[MACE-MPA-0 (machine-learned potential)] BeCs4Sb2 (space group R-3m, #166): compression modulus = 12 GPa
[DFT-r2SCAN] ordered In0.5GaAl0.5O3 (space group R-3, #148), +1.5% biaxial strain in (0001), no Poisson relaxation (remark: without LO-TO splitting): top zone-centre optical mode = 668 1/cm
[PET-OMat-S (machine-learned potential)] NiNb (space group P4/mmm, #123): ΔHf = -0.1 eV atom⁻¹ [observed: Nb6.5Ni6.5 (alloy, R-3m): formation enthalpy = -293.8 kJ/mol, or -0.2342 eV/atom (calorimetry)]
[rSCAN] Ba3Zn2 (space group P-3m1): computed bandgap = 0.0 eV
[PET-OMat-S (machine-learned potential)] TiMo5 (space group Cmmm): mean atomic volume = 16 Å³ per atom
[SCAN] Al5NiLa3 (space group P-62m, #189): N(E) within ~0.2 eV of EF = 0.601 states/eV per atom
[optB88-vdW] Ag2SrSiS4 (space group I222, #23): computed bandgap = 0.6 eV [observed: Ag2SrSiS4 (tetragonal Ag2BaGeS4 type, I-42m): band gap = 2.08 eV (powder, diffuse reflectance)]
[DD-r2SCANH] SnBa2S3 (space group C2/c, #15): computed bandgap = 3.0 eV
[DFT-r2SCAN] SnZn2AuLa (space group I4mm, #107): ΔHf = -0.6 eV atom⁻¹
[DFT-PBEsol] Ag2AlBTe2Se2 (space group C2) (remark: doubtful): mean high-frequency relative permittivity = 9.503, n_avg (long-wavelength limit, mean over directions) = 3.083
[DFT-PBEsol] K2HgSiSe4 (space group I-42m), -1.2% uniaxial strain along [001]: computed bandgap = 1.8 eV
[DFT-r2SCAN] GaCuZr6 (space group Pm-3, #200): mean atomic volume = 20 Å³ per atom
[DFT-HSE06] TlAlP2 (space group I-42d, #122): ΔHf = -0.3 eV atom⁻¹
[DFT-PBEsol] Ba2MgAu (space group Amm2): computed bandgap = 0.0 eV
[DFT-r2SCAN] SnBa2Te3 (space group P-3m1, #164): density ρ = 5.340 g/cm³, ⟨dNN⟩ = 3.395 Å, a-axis lattice constant = 4.843 Å, length of lattice vector c = 11.88 Å, mean distance between the barium site and the 6 closest atoms = 3.496 Å
[BEEF-vdW] La4AsTe3 (space group Cmmm, #65): ΔHf = -1.6 eV atom⁻¹
[r2SCANh+SOC] Zr2La2O5Te2 (space group I4/mmm, #139), external pressure of 6 GPa: mean atomic volume = 19 Å³ per atom
[HSE06+D3(BJ)] PtZr3S4Se4 (space group P3m1, #156): ΔHf = -1.3 eV atom⁻¹
[DFT-r2SCAN] CdCu2GeS3Se (space group Cm, #8): electron band mass = 0.11 m_e
[DFT-PBEsol] Al2In2P3Sb (space group Pmm2): mean atomic volume = 25 Å³ per atom
[DFT-r2SCAN] InAl3N4 (space group R3m), +1.2% biaxial strain in the (0001) plane: mean atomic volume = 12 Å³ per atom
[DFT (LDA)] ordered Ge0.25Si0.75 (space group P-3m1, #164): lowest Γ-point phonon frequency excluding acoustic modes (imaginary reported as negative) = 66.33 1/cm
[DFT (LDA)] ordered Si0.5Ge0.5 (space group Imm2, #44), under biaxial strain of -1.6% in the (001) plane: total energy per atom referenced to zero strain = 5.602 meV atom⁻¹, avg. in-plane stress (+ = tension) = -2.533 GPa
[r2SCAN50] CdMg5O6 (space group Amm2, #38), keeping the Mg5ZnO6 lattice: computed bandgap = 6.3 eV